Simulation summary

| crystal | space group | functional | remark | result | experiment |
|---|---|---|---|---|---|
| tetragonal Ba5 O1 Se4 | I4 | r2SCAN+rVV10 | - | band gap pressure coefficient -32.9 meV/GPa; calculated band gap volume deformation potential 1.29 eV; calculated change in the smallest direct energy gap per unit volumetric strain 1.28 eV; bulk modulus of elasticity 39.3 GPa | - |
| monoclinic C10H10O2S2 | C2/c | r2SCAN+rVV10 | - | band gap pressure coefficient -163 meV/GPa; calculated band gap volume deformation potential 1.88 eV; calculated change in the smallest direct energy gap per unit volumetric strain 1.82 eV; bulk modulus of elasticity 11.5 GPa | - |
| orthorhombic Ca5 F2 N4 Ta1 | Amm2 | r2SCAN | - | band gap pressure coefficient 19.6 meV/GPa; calculated band gap volume deformation potential -1.40 eV; calculated change in the smallest direct energy gap per unit volumetric strain 2.11 eV; d ln μ/d ln V of the magnetic moment μ 0.00; bulk modulus of elasticity 71.2 GPa | - |
| orthorhombic Ca1 O5 Ti2 | Cmcm | r2SCAN | - | band gap pressure coefficient -4.7 meV/GPa; calculated band gap volume deformation potential 0.41 eV; calculated change in the smallest direct energy gap per unit volumetric strain 0.35 eV; bulk modulus of elasticity 87.1 GPa | - |
| scheelite strontium tungsten oxide | - | r2SCAN | - | band gap pressure coefficient -3.3 meV/GPa; calculated band gap volume deformation potential 0.24 eV; calculated change in the smallest direct energy gap per unit volumetric strain 0.24 eV; bulk modulus of elasticity 73.1 GPa | pressure slope of the gap 3.7 meV/GPa (scheelite, direct gap), bulk modulus 64 GPa |
| orthorhombic Ca1 O10 P2 Ti2 | Fdd2 | r2SCAN | - | band gap pressure coefficient -26.3 meV/GPa; calculated band gap volume deformation potential 3.10 eV; calculated change in the smallest direct energy gap per unit volumetric strain 3.10 eV; bulk modulus of elasticity 118 GPa | - |
| triclinic C7H13NO2 | P-1 | r2SCAN+rVV10 | - | band gap pressure coefficient -3.8 meV/GPa; calculated band gap volume deformation potential 0.04 eV; calculated change in the smallest direct energy gap per unit volumetric strain 0.02 eV; bulk modulus of elasticity 10.6 GPa | - |
| gamma-phosphorus(V) nitride | Imm2 | r2SCAN | - | band gap pressure coefficient 19.1 meV/GPa; calculated band gap volume deformation potential -2.33 eV; bulk modulus of elasticity 122 GPa | bulk modulus 116 GPa (powder, synchrotron XRD in a diamond anvil cell to 32.6 GPa) |
| SrIn2N2 | P63/mmc | r2SCAN | - | band gap pressure coefficient 59.8 meV/GPa; calculated band gap volume deformation potential -5.89 eV; calculated change in the smallest direct energy gap per unit volumetric strain -5.89 eV; bulk modulus of elasticity 98.5 GPa | - |
| rhombohedral Er1 S2 Tl1 | R-3m | r2SCAN+rVV10 | 4f levels left out | band gap pressure coefficient -15.1 meV/GPa; calculated band gap volume deformation potential 0.82 eV; bulk modulus of elasticity 54.7 GPa | - |
| tetragonal caesium azide | - | r2SCAN | - | band gap pressure coefficient -61.7 meV/GPa; calculated band gap volume deformation potential 1.11 eV; calculated change in the smallest direct energy gap per unit volumetric strain 1.11 eV; bulk modulus of elasticity 18.0 GPa | bulk modulus 18 GPa |
| triclinic C14H16CuN8O10 | P-1 | r2SCAN+rVV10 | - | band gap pressure coefficient -88.5 meV/GPa; calculated band gap volume deformation potential 1.87 eV; calculated change in the smallest direct energy gap per unit volumetric strain 1.73 eV; bulk modulus of elasticity 21.1 GPa | - |